First-principles data

At the GW (G0W0@PBEsol) level, In3GaS6 (R3) shows a calculated direct band gap of 0.887 eV.

At the DFT-LDA level, tetragonal InCu (P4/mmm) (started as Cmmm) (remark: doubtful: it includes the strain energy of another functional's geometry) shows a ΔE (vs. P4/mmm phase) of -2.48 meV atom⁻¹.

At the DFT (PBEsol) level, orthorhombic Ir<sub>2</sub>FeMoB<sub>2</sub> (Pmn2<sub>1</sub>) (+2% biaxial strain in the (010) plane) shows a distance from Ir to its farthest first-shell neighbor of 2.237 Å and an out-of-plane strain ε<sub>⊥</sub> for the (010) orientation of -2.598 %.

When HgS (P3221) is measured, the density is 8.1 g/cm³ (trigonal, red, 293 K) and a = 4.149, c = 9.495 Å (cinnabar, 298 K, X-ray diffraction). According to DFT (PBE), HgS (P3221) has a density ρ of 6.880 g/cm3, a ⟨d<sub>NN</sub>⟩ of 2.373 Å, a lattice constant a of 4.464 Å, a lattice parameter c of 9.760 Å and an average distance from the S site to its 2 nearest neighbors of 2.373 Å.

According to DFT (PBEsol), Gd2O2Te (I4/mmm) (remark: without LO-TO splitting) has a highest-frequency Γ mode without LO–TO splitting of 490 1/cm.

Experimentally, ZrTe (P-6m2) has a volume of 23.68 Å³/atom (diffraction). At the revTPSS level, cubic ZrTe (F-43m) shows a V/N of 33.8 Å³/atom.

According to SevenNet-0 (machine-learned potential), tetragonal GeZr<sub>2</sub>TiO<sub>8</sub> (I-4) has a V/N of 11.0 Å³/atom.

At the DFT (PBEsol) level, Co3Al2GeO8 (Imm2) shows a lattice constant a of 5.565 Å, a unit cell dimension b of 5.801 Å, a lattice parameter c of 8.306 Å, a density ρ of 5.343 g/cm3, a ⟨d<sub>NN</sub>⟩ of 1.867 Å and a min. Ge–1NN distance of 1.820 Å.

According to DFT (PBEsol), GeZnO2 (P3m1) has a ΔE<sub>f</sub> of -1.06 eV atom⁻¹.

At the DFT (PBE) level, tetragonal Fe<sub>3</sub>Mn (P4/mmm) (+1% biaxial strain in the (110) plane) shows a lattice constant a of 4.017 Å, a lattice parameter c of 2.830 Å, a density ρ of 8.090 g/cm3, a ⟨d<sub>NN</sub>⟩ of 2.457 Å, a min. Fe–1NN distance of 2.457 Å and a distance from Fe to its farthest first-shell neighbor of 2.457 Å.

At the r²SCAN+D3(BJ) level, trigonal InB<sub>2</sub>N<sub>2</sub>P (P3m1) shows a near-Fermi-level density of states (DOS, window half-width ≈ 0.2 eV) of 0.120 states/eV per atom.

At the r2SCAN meta-GGA level, tetragonal PbGeSi<sub>14</sub> (P-4m2) (remark: doubtful: the gap is so narrow that the bands may be inverted) shows a hole conductivity effective mass (directional harmonic mean) of 0.201 mₑ.

At the rev-vdW-DF2 level, a sheet of GeSb2Se4 (-0.75% biaxial strain in its plane) shows a ⟨d<sub>NN</sub>⟩ of 2.777 Å, a thickness t measured between outermost atomic centres of 10.60 Å, a min. Sb–1NN distance of 2.789 Å and a distance from Sb to its farthest first-shell neighbor of 2.993 Å.

At the GW (G0W0@PBEsol) level, orthorhombic AlGa<sub>4</sub>As<sub>4</sub>Sb (Imm2) (-3.6% uniaxial strain along [001], other dimensions held) shows a calculated band gap of 0.98 eV.

At the PBEsol+SOC level, monoclinic Pt<sub>2</sub>IrPd<sub>3</sub>Ge<sub>3</sub> (Pm) shows a near-Fermi-level density of states (DOS, window half-width ≈ 0.2 eV) of 0.316 states/eV per atom.

At the MACE-MPA-0 (machine-learned potential) level, LiFeN (P63mc) (-0.75% uniaxial strain along [0001]) (remark: doubtful: it relaxed to a cell whose proportions differ from the given one's by over 8%) shows a frequency of the lowest Γ-point optical mode (negative values denote imaginary frequencies) of 39.61 1/cm.